Simulation summary

| Formula | Symmetry | System | Functional | Calculated band gap [eV] | expt. |
|---|---|---|---|---|---|
| NaBiSeTe | R3m, #160 | - | WC | 1.08 | - |
| SrCaP | P2/m, #10 | - | HSE06+D3(BJ) | 0.00 | - |
| MoInZn$_2$ | P4/mmm, #123 | - | HSE12s | 0.00 | - |
| ZnAl$_2$B$_6$ | P6/mmm, #191 | - | TM | 0.00 | - |
| half-Heusler TaIrGe | - | +2% (110) biaxial strain, out-of-plane dimension fixed | r2SCAN | 1.14 | unstrained TaIrGe (cubic half-Heusler (LiAlSi-type), F-43m): band gap = 1.64 eV (ceramic, 300 K, UV-vis diffuse reflectance) |
| AlBN$_2$ | P-4m2, #115 | - | DD-r2SCANH | 4.73 | - |
| Ba2AuP | R3m | - | GW (G0W0 from r2SCAN) | 1.39 | - |
| Ba$_3$SrCd$_2$S$_6$ | Cm, #8 | - | r2SCAN | 2.59 | - |